| Formula | Symmetry | Method | Volume [Å³/atom] | experimental value |
|---|---|---|---|---|
| trigonal CNbTi | P3m1, #156 | DFT-PBEsol | 13.2 | - |
| diamond (carbon) | - | revPBE | 5.7 | volume 5.67 Å³/atom (323 K, diffraction) |
| orthorhombic CuNi2Sn | Ama2, #40 | DFT-PBE | 13.5 | CuNi2Sn (Fm-3m): volume 13.05 Å³/atom (diffraction) |
| AlIn2GaO6 | R3 | DFT-PBE | 11.0 | - |
| double perovskite Ba2LiO6Re | Fm-3m, #225 | DFT-PBEsol | 13.3 | - |
| trigonal GeIr2Pd2Si | P3m1, #156 | PET-OMAD-S (machine-learned potential) | 14.5 | - |
| rhombohedral LiNaNb2O6 | R3, #146 | MACE-MPA-0 (machine-learned potential) | 12.0 | - |
| rhombohedral ordered Si2.5Ge0.5N4 | R-3m, #166 | PET-MAD-S 1.6 (machine-learned potential) | 8.5 | - |
| rhombohedral AlNiO3 | R-3, #148 | DFT-PBEsol | 8.8 | - |
| Heusler GeMnRh2 | - | DFT-PBEsol | 13.5 | - |
| hexagonal titanium monoaluminide | P-6m2, #187 | PET-OMAD-S (machine-learned potential) | 16.0 | - |
| monoclinic Pb3Se2Te | C2/m, #12 | PET-MAD-S 1.6 (machine-learned potential) | 31.5 | - |